Within DFT (r2SCAN), SiGeAs2O (P21) is found to have a density of 4.218 g/cm³, a mean distance to the nearest neighbour of 1.971 Å, a lattice constant a of 6.119 Å, a lattice constant b of 6.159 Å, a lattice constant c of 6.262 Å and a β of the conventional cell of 117.2 °.
Within rev-vdW-DF2, PbSe (Cmcm) is found to have a density of 8.272 g/cm³, a mean distance to the nearest neighbour of 2.841 Å, a lattice constant a of 4.284 Å, a lattice constant b of 12.01 Å, a lattice constant c of 4.468 Å and a shortest distance from Pb to another atom of 2.841 Å. Experiment gives PbSe (cubic, Fm-3m) a density of 8.15 g/cm³.
Within DFT (PBEsol), KFeO2 (Fd-3m) (remark: not the ground state) is found to have a density of 2.957 g/cm³, a mean distance to the nearest neighbour of 2.206 Å, a lattice constant a of 8.293 Å and a mean distance from the Fe site to its 4 nearest neighbours of 1.795 Å. Experimentally, it has a = 7.958 Å (cubic, high-cristobalite related).
RuCa2H6 (Fm-3m) was studied in DFT (PBEsol), where its density equals 3.444 g/cm³, its mean distance to the nearest neighbour equals 1.886 Å, its lattice constant a equals 7.122 Å and its mean distance from the Ru site to its 6 nearest neighbours equals 1.705 Å. Experimentally, it has a density of 3.32 g/cm³ (fluorite-type metal lattice) and a = 7.24 Å (fluorite-type metal lattice, X-ray powder diffraction).
TiZrPb2O6 (P4/mmm) (input structure: Cmmm, No. 65) was studied in DFT (r2SCAN), where its density equals 8.129 g/cm³, its mean distance to the nearest neighbour equals 2.156 Å, its lattice constant a equals 5.705 Å, its lattice constant c equals 4.076 Å and its shortest distance from Pb to another atom equals 2.853 Å.
4H-SnSe2 (P63mc) was studied in PBE+D3(BJ), where its density equals 6.003 g/cm³, its mean distance to the nearest neighbour equals 2.732 Å, its lattice constant a equals 3.839 Å, its lattice constant c equals 11.99 Å and its mean distance from the Se site to its 3 nearest neighbours equals 2.733 Å. Measurements on SnSe2 (trigonal, P-3m1) find a density of 6.01 g/cm³.
In (I41/amd) was studied in DFT (PBEsol), where its density equals 7.181 g/cm³, its mean distance to the nearest neighbour equals 3.039 Å, its lattice constant a equals 5.880 Å, its lattice constant c equals 3.071 Å and its mean distance from the In site to its 6 nearest neighbours equals 3.050 Å. In experiments on In (distorted ccp, I4/mmm), the density is 7.31 g/cm³.
CuLaOS (P4/nmm) was studied in DFT (PBEsol), where its density equals 6.416 g/cm³, its mean distance to the nearest neighbour equals 2.360 Å, its lattice constant a equals 3.936 Å, its lattice constant c equals 8.370 Å and its mean distance from the Cu site to its 8 nearest neighbours equals 2.581 Å. As measured, it has a density of 6.14 g/cm³ (measured density) and a = 3.993, c = 8.553 Å (ZrCuSiAs type).
Within DFT (PBE), TiPtN2 (R-3m) is found to have a density of 10.56 g/cm³, a mean distance to the nearest neighbour of 2.157 Å, a lattice constant a of 3.179 Å, a lattice constant c of 14.61 Å and a mean distance from the Pt site to its 6 nearest neighbours of 2.308 Å.
Within DFT (r2SCAN), Sn2O3 (P21/c) is found to have a density of 6.741 g/cm³, a mean distance to the nearest neighbour of 2.083 Å, a lattice constant a of 7.409 Å, a lattice constant b of 5.412 Å, a lattice constant c of 7.684 Å and a β of the conventional cell of 114.1 °.
Within DFT (PBEsol), LiNbO3-type SnZnO3 is found to have a density of 6.828 g/cm³, a mean distance to the nearest neighbour of 2.006 Å, a lattice constant a of 5.283 Å, a lattice constant c of 14.01 Å and a shortest distance from Sn to another atom of 2.050 Å. When it is measured, a = 5.262, c = 14.003 Å (powder).
InKPI (R3m) was studied in DFT (PBEsol), where its density equals 4.308 g/cm³, its mean distance to the nearest neighbour equals 2.965 Å, its lattice constant a equals 4.168 Å, its lattice constant c equals 23.97 Å and its mean distance from the K site to its 6 nearest neighbours equals 3.364 Å.
AlSc5Y2N8 (P4/mmm) was studied in DFT (PBEsol), where its density equals 4.798 g/cm³, its mean distance to the nearest neighbour equals 2.192 Å, its lattice constant a equals 4.574 Å, its lattice constant c equals 8.962 Å and its mean distance from the Al site to its 6 nearest neighbours equals 2.213 Å.
Within DFT (PBEsol), Lu2ZnS4 (Fd-3m) is found to have a density of 5.910 g/cm³, a mean distance to the nearest neighbour of 2.440 Å, a lattice constant a of 10.69 Å and a mean distance from the Zn site to its 4 nearest neighbours of 2.357 Å.
Within rev-vdW-DF2, Ni2OSI2 (Pmm2) is found to have a density of 5.508 g/cm³, a mean distance to the nearest neighbour of 2.348 Å, a lattice constant a of 3.552 Å, a lattice constant b of 4.014 Å, a lattice constant c of 8.865 Å and a mean distance from the I site to its 2 nearest neighbours of 3.095 Å.
Within DFT (PBEsol), CoTi (P4/nmm) is found to have a density of 6.800 g/cm³, a mean distance to the nearest neighbour of 2.455 Å, a lattice constant a of 3.006 Å, a lattice constant c of 5.774 Å and a mean distance from the Co site to its 9 nearest neighbours of 2.551 Å.
Within DFT (r2SCAN), In2Ga2SbAs3 (R3m) is found to have a density of 5.463 g/cm³, a mean distance to the nearest neighbour of 2.547 Å, a lattice constant a of 4.241 Å, a lattice constant c of 41.90 Å and a mean distance from the Sb site to its 4 nearest neighbours of 2.751 Å.
Within DFT (PBEsol), VTaN2 (Amm2) is found to have a density of 11.25 g/cm³, a mean distance to the nearest neighbour of 2.114 Å, a lattice constant a of 5.520 Å, a lattice constant b of 2.845 Å, a lattice constant c of 14.66 Å and a mean distance from the V site to its 6 nearest neighbours of 2.115 Å.
FeHf (P-6m2) was studied in DFT (PBE), where its density equals 11.62 g/cm³, its mean distance to the nearest neighbour equals 2.673 Å, its lattice constant a equals 3.135 Å, its lattice constant c equals 3.934 Å and its mean distance from the Fe site to its 12 nearest neighbours equals 2.904 Å.
ordered Mg0.8Cd0.2O (R-3m) was studied in DFT (PBE), where its density equals 4.624 g/cm³, its mean distance to the nearest neighbour equals 2.159 Å, its lattice constant a equals 3.072 Å, its lattice constant c equals 38.18 Å and its mean distance from the Cd site to its 6 nearest neighbours equals 2.346 Å.
Within rev-vdW-DF2, V2W2SeTe7 (P3m1) is found to have a density of 8.096 g/cm³, a mean distance to the nearest neighbour of 2.687 Å, a lattice constant a of 3.522 Å, a lattice constant c of 27.52 Å and a mean distance from the V site to its 6 nearest neighbours of 2.690 Å.
Cd3Sn5O8 (Cm) was studied in rVV10, where its density equals 5.976 g/cm³, its mean distance to the nearest neighbour equals 2.152 Å, its lattice constant a equals 23.51 Å, its lattice constant b equals 4.007 Å, its lattice constant c equals 6.269 Å and its β of the conventional cell equals 94.82 °.
Within DFT (PBEsol), SnCuSc2N4 (P-6m2) is found to have a density of 5.197 g/cm³, a mean distance to the nearest neighbour of 2.059 Å, a lattice constant a of 3.517 Å, a lattice constant c of 9.791 Å and a mean distance from the Sn site to its 5 nearest neighbours of 2.140 Å.
TiCr3O6 (R3) was studied in DFT (PBEsol), where its density equals 5.231 g/cm³, its mean distance to the nearest neighbour equals 1.948 Å, its lattice constant a equals 4.884 Å, its lattice constant c equals 13.82 Å and its mean distance from the Cr site to its 6 nearest neighbours equals 1.979 Å.
Within DFT (r2SCAN), corundum-type Ti2O3 (R-3c) is found to have a density of 4.601 g/cm³, a mean distance to the nearest neighbour of 2.015 Å, a lattice constant a of 5.103 Å, a lattice constant c of 13.80 Å and a mean distance from the Ti site to its 3 nearest neighbours of 2.015 Å. In experiments on it, the density is 4486 kg/m³ (corundum type) and a = 5.139, c = 13.659 Å (D5_1).
Within PBE+D3(BJ), In2NBr (R3m) is found to have a density of 5.654 g/cm³, a mean distance to the nearest neighbour of 2.544 Å, a lattice constant a of 3.618 Å, a lattice constant c of 25.14 Å and a mean distance from the Br site to its 4 nearest neighbours of 2.973 Å.
AuSbTe2 (R3m) was studied in DFT (PBE), where its density equals 6.498 g/cm³, its mean distance to the nearest neighbour equals 2.854 Å, its lattice constant a equals 4.668 Å, its lattice constant c equals 23.32 Å and its mean distance from the Au site to its 4 nearest neighbours equals 2.973 Å.
Within DFT (PBEsol), ZrEuO2S (P4/mmm) is found to have a density of 5.932 g/cm³, a mean distance to the nearest neighbour of 2.322 Å, a lattice constant a of 4.105 Å, a lattice constant c of 5.104 Å and a mean distance from the Zr site to its 4 nearest neighbours of 2.053 Å.
Within DFT (LDA), NbTaHfC3 (I4mm) is found to have a density of 12.15 g/cm³, a mean distance to the nearest neighbour of 2.210 Å, a lattice constant a of 3.158 Å, a lattice constant c of 13.38 Å and a mean distance from the Hf site to its 6 nearest neighbours of 2.242 Å.
WVSi4 (F222) was studied in DFT (LDA), where its density equals 7.494 g/cm³, its mean distance to the nearest neighbour equals 2.480 Å, its lattice constant a equals 4.513 Å, its lattice constant b equals 8.034 Å, its lattice constant c equals 8.485 Å and its mean distance from the V site to its 14 nearest neighbours equals 2.742 Å.
WZnO3 (C2/m) was studied in DFT (PBE), where its density equals 8.458 g/cm³, its mean distance to the nearest neighbour equals 1.953 Å, its lattice constant a equals 13.72 Å, its lattice constant b equals 2.899 Å, its lattice constant c equals 6.184 Å and its β of the conventional cell equals 108.4 °.
Within DFT (PBE), wurtzite GaP (P63mc) is found to have a density of 4.012 g/cm³, a mean distance to the nearest neighbour of 2.381 Å, a lattice constant a of 3.880 Å, a lattice constant c of 6.393 Å and a shortest distance from Ga to another atom of 2.381 Å. When GaP (P63mc) is measured, a = 3.842, c = 6.335 Å (nanostructure, synchrotron X-ray diffraction). When GaP (cubic -43m, F-43m) is measured, the density is 4130 kg/m³, or 4.13 g/cm³.